{"formula": "ordered AlP0.25Sb0.75", "sg": "Amm2", "xc": "PET-OMAD-S (machine-learned potential)", "formation energy [eV/atom]": -0.18}
{"formula": "TaV2N3", "sg": "R32", "case": "cell parameters taken from TaW2N3", "xc": "DFT-PBEsol", "density of states within about 0.2 eV of the Fermi level [states/eV per atom]": 0.095}
{"formula": "PtCoO2", "sg": "R-3m", "case": "biaxially strained by +2.4% in the (0001) plane", "xc": "SCAN", "remark": "doubtful: the average over energy may be far from the value at the Fermi level itself, and can even change the other way", "density of states within about 0.2 eV of the Fermi level [states/eV per atom]": 0.112}
{"formula": "BaAg2GaGe", "sg": "I4mm", "xc": "DFT-PBEsol", "formation energy [eV/atom]": -0.36}
{"formula": "Be4Si3CN8", "sg": "C2", "xc": "DFT (r2SCAN)", "remark": "doubtful: the cell and its end members may not have kept one structure", "energy of mixing from BeCN2 and BeSiN2 in the I-42d structure [meV/atom]": 130.0}
{"formula": "ordered Hf0.5Ti0.5SeTe", "sg": "P2/m", "case": "-2% axial strain in the [010] direction", "xc": "PBEsol+DMFT", "largest lasting moment of a d shell in the paramagnet [μB]": 0.120, "largest instantaneous moment of a d shell [μB]": 1.513, "mass enhancement of the quasiparticles": 1.106}
{"formula": "VTiCN", "sg": "R3m", "xc": "HISS", "volume [Å³/atom]": 8.9}
{"formula": "NaGaSe2", "sg": "P-3m1", "xc": "DFT (r2SCAN)", "density [g/cm³]": 4.841, "mean distance to the nearest neighbour [Å]": 2.707, "lattice constant a [Å]": 3.786, "lattice constant c [Å]": 6.924, "mean distance from the Ga site to its 6 nearest neighbours [Å]": 2.616}
{"formula": "CuAu-ordered InCuTe2", "lab value": "InCuTe2 (I-42d): volume = 29.33 Å³/atom (diffraction)", "xc": "TM", "volume [Å³/atom]": 29.5}
{"formula": "Au3B2", "sg": "R-3c", "xc": "PET-OMAD-S (machine-learned potential)", "remark": "without LO-TO splitting", "highest zone-center phonon frequency [cm-1]": 863}
{"formula": "MgCdZnS3", "sg": "P1", "case": "cell parameters taken from MgCdZnSe3", "xc": "hybrid DFT (HSE06)", "computed band gap [eV]": 2.72}
{"formula": "MgZr2Au", "sg": "P4mm", "xc": "WC", "density of states within about 0.2 eV of the Fermi level [states/eV per atom]": 0.639, "mean Fermi velocity [10⁵ m/s]": 3.784}
{"formula": "Mg2ZnO3", "sg": "Immm", "case": "pressurized to 8 GPa", "xc": "DFT (LDA)", "computed band gap [eV]": 3.15}
{"formula": "KNa2Sb", "sg": "R3m", "lab value": "KNa2Sb (Fm-3m): band gap = 1.0 eV", "xc": "hybrid DFT (HSE06)", "computed band gap [eV]": 0.67}
{"formula": "HgTlBiSnBr4", "sg": "Cm", "xc": "HSEsol", "mean electron effective mass [m_e]": 0.29}
{"formula": "Rb2CaMgBi2", "sg": "P-4m2", "xc": "DFT (r2SCAN)", "remark": "doubtful", "mean electronic relative permittivity": 7.103, "long-wavelength refractive index (mean over directions)": 2.665}
{"formula": "ordered Cd0.25Hg0.5Zn0.25Te", "sg": "P-4m2", "case": "biaxially strained by -2% in the (110) plane", "xc": "hybrid DFT (HSE06)", "strain normal to the (110) plane [%]": 2.464}
{"formula": "MoSe2", "sg": "R-3m", "xc": "rVV10", "volume [Å³/atom]": 21.0}
{"formula": "Sr2LaCu", "sg": "P4mm", "xc": "DFT-PBEsol", "bulk modulus [GPa]": 22}
{"formula": "YZr4O9", "sg": "P1", "case": "at 10 GPa", "xc": "hybrid DFT (HSE06)", "density of states within about 0.4 eV of the Fermi level [states/eV per atom]": 0.172}
{"formula": "KVCl6", "sg": "R-3", "xc": "DFT-PBEsol", "remark": "doubtful", "static dielectric constant": 19.0}
{"formula": "Sn6SiO8", "sg": "F-43m", "lab value": "Sn6SiO8 (P63mc): volume = 18.77 Å³/atom (diffraction)", "xc": "SevenNet-0+D3(BJ) (machine-learned potential)", "volume [Å³/atom]": 17.8}
{"formula": "Ba2CuAuO4", "sg": "P4/mmm", "case": "biaxially strained by -2% in the (100) plane", "xc": "hybrid DFT (HSE06)", "remark": "doubtful: the cells may be in different spin or electronic states, so their differences needn't come from the stated change", "net magnetic moment [μB/atom]": 0.05}
{"formula": "Cs2TeCl4I2", "sg": "I4/mmm", "xc": "DFT (r2SCAN)", "hole mass (harmonic mean over directions) [m_e]": 1.938, "highest zone-centre vibration of the computed cell [cm⁻¹]": 260.0}